Computed values

Formula & Symmetry & System & Functional & Calculated energy gap [eV] & experiment \\
\hline
rhombohedral Al4As3Sb & R3m & 4 GPa & r2SCAN & 0.76 & - \\
orthorhombic Tl6SiGeF14 & Cmmm & +2.4% (100) biaxial strain, out-of-plane dimension fixed & PBE & 3.52 & - \\
trigonal In3GaN4 & P3m1 & - & HSEsol & 0.81 & - \\
rhombohedral Ga7CCl12 & R-3 & 8 GPa & PW91 & 0.00 & - \\
orthorhombic Ag3Sb & Pmmn & under biaxial strain of +2% in the (010) plane & LDA & 0.00 & unstrained Ag3Sb (phase not stated): band gap 0 eV (metallic, no gap) \\
orthorhombic perovskite BaTiO3 & - & under biaxial strain of -0.5% in the (001) plane & HSE03 & 3.52 & unstrained BaTiO3 (P4mm): band gap 3.25 eV \\
2H-WSSe & P63mc & - & r2SCAN+rVV10 & 0.90 & WSSe (P3m1): optical gap 1.9 eV (film, 1 layer, 0 K, photoluminescence) \\
tetragonal NiInSi & I4mm & - & PBEsol & 0.00 & - \\
orthorhombic RuNiSnSi & Pmn2_1 & +2.4% (100) biaxial strain, out-of-plane dimension fixed & r2SCAN & 0.00 & - \\
h-BN & - & under biaxial strain of +1.5% in the (0001) plane & GW (G0W0 from PBE) & 4.92 & unstrained BN (hexagonal, P63/mmc): band gap 6.0 eV \\
monoclinic SnZnSi2O6 & C2/c & - & LDA & 3.19 & - \\
cubic Ba2PrSbO6 & Fm-3m & under biaxial strain of +1.6% in the (110) plane & PBEsol & 0.00 & - \\